DFT results

With HSE06, we obtain for Cl substituting for S (site 2 of 2) in AgGaS2 (Pna21) (1 in 16) a calculated widest gap in the density of states around EF of 1.381 eV, a calculated gap between the highest occupied and lowest unoccupied levels of 0.452 eV, a total spin moment per cell of 1 μB and a largest single-site spin moment (m_max) of 0.259 μB. Experimentally, AgGaS2 (Pna21) has a band gap of 2.7 eV (nanostructure, 295 K, optical absorption). With PBEsol, we obtain for Bi replacing Ge (site 1 of 3) in BaSi2-type BaGe2 (1 out of 32) a calculated widest gap in the density of states around EF of 0.355 eV and a calculated gap between the highest occupied and lowest unoccupied levels of 0.000 eV. As measured, undoped BaGe2 (orthorhombic, Pnma) has a band gap of 1.0 eV. Calculations on Hg substituting for Cd in Cd2Zn2SSe3 (Amm2) (1 in 8) with LDA yield a calculated widest gap in the density of states around EF of 0.459 eV and a calculated gap between the highest occupied and lowest unoccupied levels of 0.459 eV. Calculations on As replacing Nb in KNbO3 (Pm, #6) (1 out of 6) with HSE06 yield a calculated widest gap in the density of states around EF of 3.344 eV and a calculated gap between the highest occupied and lowest unoccupied levels of 3.344 eV.